DFT results

| Compound | Space group | System | Theory | Remark | Result | lab value |
|---|---|---|---|---|---|---|
| monoclinic gallium tin sulfide Ga4SnS7 | Pc | - | GGA-PBE | - | ΔHf -0.65 eV atom⁻¹ | - |
| rutile F2Mn | P42/mnm | - | DFT-LDA | - | a 4.766 Å; c 3.216 Å | a = 4.87, c = 3.28 Å (rutile) |
| cubic ruthenium titanium germanide Ru2TiGe | Fm-3m | - | MS2 | - | V/N 13.7 Å^3/atom | - |
| rhombohedral S | - | - | r²SCANh | - | theoretical direct gap Eg^dir 3.15 eV | - |
| half-Heusler HoNiSb | - | - | revPBE+D3 | 4f levels left out | theoretical energy band gap 0.33 eV | band gap 0.15 eV (thermal activation gap) |
| cubic cobalt oxide Co3O4 | Fd-3m | - | rVV10 | - | a 8.155 Å | a = 8.056 Å (cubic) |
| rhombohedral BiFeO3 | R3c | - | HSE | - | elastic constant C33 142 GPa; elastic constant C44 28.5 GPa; elastic constant C66 55.7 GPa | C44 40 GPa (by acoustic pump-probe spectroscopy, on a single crystal) |
| rock salt CTi | - | - | vdW-DF2 | - | G (polycrystalline average) 163 GPa; Young's modulus of a randomly oriented polycrystal 393 GPa; polycrystalline Poisson's ratio ν 0.207; elastic constant C11 440 GPa; elastic constant C12 114 GPa; elastic constant C13 114 GPa | shear modulus 186 GPa (face centered cubic), Young's modulus 450 GPa, Poisson's ratio 0.199 (cubic, polycrystal, 293 K), C11 500 GPa (NaCl structure), C12 113 GPa (NaCl structure) |
| triclinic CuO4W | - | - | DFT-LDA | - | theoretical energy band gap 0.13 eV | band gap 2.3 eV |
| GdCd4O(BO3)3 | Cm | - | RPBE | - | ΔHf -1.88 eV atom⁻¹ | - |
| NiCO3 | R-3c | - | LAK | in its own antiferromagnetic order | magnetic moment 0.00 μB per atom | - |
| monoclinic KP3Si2 | C2/c | geometry optimized with r2SCAN | an optimally tuned hybrid | - | theoretical direct gap Eg^dir 2.06 eV | - |
| K3Cu3Th2S7 | Cmcm | - | BEEF-vdW | - | V/N 24.5 Å^3/atom | K3Cu3Th2S7 (Pbcn): volume 23.32 Å³/atom (273 K, diffraction) |
| monoclinic GeS3Sn | P21/c | after r2SCAN+rVV10 structural relaxation | r²SCAN0 | - | theoretical direct gap Eg^dir 3.18 eV | band gap 2.23 eV |
| monoclinic CCs2O3 | P21/c | - | rev-vdW-DF2 | - | ΔHf -1.86 eV atom⁻¹ | formation enthalpy -1119 kJ/mol, or -1.933 eV/atom (298 K) |
| hexagonal intermetallic NbAu2 | P6/mmm | - | BLYP | - | ΔHf -0.12 eV atom⁻¹ | - |
| rhombohedral GeO4Zn2 | - | - | vdW-DF-cx | - | a 14.279 Å; c 9.539 Å | a = 14.27, c = 9.581 Å (diffraction) |
| TeI4 | I41/amd | - | r²SCANh | - | V/N 46.0 Å^3/atom | - |
| monoclinic CdGe2Na2Se6 | Cc | after r2SCAN+rVV10 structural relaxation | HSE06 with spin-orbit coupling | - | theoretical direct gap Eg^dir 2.39 eV | - |
| monoclinic lithium nitride LiN3 | C2/m | - | r²SCAN, Reuss's bound at 300 K | - | B0 27 GPa | bulk modulus 19.1 GPa (equation of state) |
| rhombohedral TiF3 | R-3c | - | PBE0 | - | ΔHf -3.68 eV atom⁻¹ | formation enthalpy -1435.5 kJ/mol (298.15 K) |
| rock-salt LiBr | Fm-3m | - | r²SCANh | - | V/N 20.6 Å^3/atom | volume 20.81 Å³/atom (diffraction) |
| rutile (O2Ti) | - | - | BEEF-vdW | - | G (polycrystalline average) 109 GPa; Young's modulus of a randomly oriented polycrystal 276 GPa; polycrystalline Poisson's ratio ν 0.270; elastic constant C11 251 GPa; elastic constant C12 160 GPa; elastic constant C13 142 GPa | shear modulus 111.5 GPa (polycrystal, 298 K, density 4250 kg/m3, read from graph), Young's modulus 290 GPa (rutile), Poisson's ratio 0.28 (296 K, purity 99.6%, sample density 4.01 g/cm3), C11 273 GPa (rutile, single crystal, 293 K), C12 177.96 GPa (rutile, single crystal, 298 K), C13 149.57 GPa (rutile, single crystal, 298 K) |
| 211 MAX phase AlCCr2 | - | - | r²SCAN | - | Cr spin moment 1.32 Bohr magnetons; C spin moment 0.09 Bohr magnetons | - |
| lacunar spinel AlS8V4 | F-43m | - | rev-vdW-DF2 | - | V spin moment 0.42 Bohr magnetons | - |
| monoclinic lead copper oxide PbCu2O2 | C2/c | - | optB88-vdW | - | a 8.199 Å; lattice parameter b 8.415 Å; c 6.089 Å; lattice parameter β 132.52 deg | a = 8.223, b = 8.289, c = 6.015 Å (diffraction, on the paper's own axes) |
| FeSi-type CoSi | - | - | rVV10 | - | B0 214 GPa | bulk modulus 207 GPa |
| rock salt PYb | - | - | AM05 | - | elastic constant C33 189 GPa; elastic constant C44 25.8 GPa; elastic constant C66 25.8 GPa | C44 62 GPa (NaCl structure, single crystal, Brillouin scattering) |
| cubic gadolinium gallium oxide Gd3Ga5O12 | Ia-3d | - | GGA-PBEsol | - | V/N 11.8 Å^3/atom | volume 11.87 Å³/atom (diffraction) |
| olivine-type Al2BeO4 | - | - | vdW-DF2 | - | V/N 8.6 Å^3/atom | volume 8.14 Å³/atom (diffraction) |
| orthorhombic CdCs2Ge3S8 | P212121 | - | r²SCANh | - | ΔHf -0.85 eV atom⁻¹ | - |
| perovskite NaO3Os | - | - | HSE06+D3 | in its own antiferromagnetic order | magnetic moment 0.00 μB per atom | - |